Computed values

LaAuSi in P63mc; DFT (PBEsol); calculated bandgap energy: 0.00 eV
Nb2IrPd in P4/mmm; hybrid DFT (HSE06); calculated bandgap energy: 0.00 eV
LiCu2SbS4 in I-4; hybrid DFT (HSE06); calculated bandgap energy: 1.50 eV
AlGa4As5 in R3m; DD-PBE0+SOC; calculated bandgap energy: 1.04 eV; vs experimental value: Al0.2Ga0.8As (alloy, F-43m): band gap 1.76 eV (film, low temperature, -400 mV bias, photocurrent onset)
Co2NbSi2 in I4/mmm, ε_biax = +2.4% in the (100) plane; hybrid DFT (HSE06); calculated bandgap energy: 0.00 eV
RbNaLiAs in R3m; WC; calculated bandgap energy: 0.00 eV
Cs2AgAuTiS4 in C222; hybrid DFT (HSE06); calculated bandgap energy: 2.18 eV
Zn4As2IBr in I-4; TASK; calculated bandgap energy: 2.71 eV
ZrSi3C4 in P-4m2, same cell size and shape as TiSi3C4; hybrid DFT (HSE06); calculated bandgap energy: 1.20 eV
Na2SiTeO6 in R3; ωB97X; calculated bandgap energy: 10.33 eV
SiGe3 in Cmcm; revTPSS; calculated bandgap energy: 0.38 eV
damiaoite (PtIn2), ε_biax = -2.4% in the (111) plane; hybrid DFT (HSE06); calculated bandgap energy: 0.00 eV
LaMgAg in I4/mmm; DFT (PBEsol); calculated bandgap energy: 0.00 eV
Sc2CF2 in P-3m1; DFT (r2SCAN); calculated bandgap energy: 1.26 eV
SrPbTeO6 in P312; r²SCAN+rVV10; calculated bandgap energy: 2.34 eV
Al4LaY in F-43m; hybrid DFT (HSE06); calculated bandgap energy: 0.00 eV
CaScS2 in P4/mmm, same cell size and shape as CaYS2; HSE12s; calculated bandgap energy: 0.00 eV
NaCaLaF6 in P3; WC; calculated bandgap energy: 6.83 eV
CaCoRuGe2 in I-4m2; HISS; calculated bandgap energy: 0.00 eV
Ti2TaWC4 in P2/m; hybrid DFT (HSE06); calculated bandgap energy: 0.00 eV
Ga5Sb3N6As2 in P3m1; hybrid DFT (HSE06); calculated bandgap energy: 0.00 eV
Mg3Al2O6 in R3m, same cell size and shape as Mg3Ga2O6; hybrid DFT (HSE06); calculated bandgap energy: 5.03 eV
InB3N4 in P-4m2; hybrid DFT (HSE06); calculated bandgap energy: 2.85 eV
half-Heusler ScPdSb, +1.5% biaxial strain in (001), no Poisson relaxation; hybrid DFT (HSE06); calculated bandgap energy: 0.41 eV; vs experimental value: unstrained ScPdSb (F-43m): band gap 0.23 eV